First-principles data

With PBE force theorem, Monte Carlo, we obtain for CsCoO2 (P212121) (transition: Néel) a T_N (magnetic force theorem) of 484 K. As measured, CsCoO2 (Cmce) has a Néel temperature of 423.7 K (by muon-spin relaxation).
Calculations on CoHfF6 (P21/c) with r2SCAN+U yield a shear modulus of 22.8 GPa and a Young's modulus E of 42 GPa.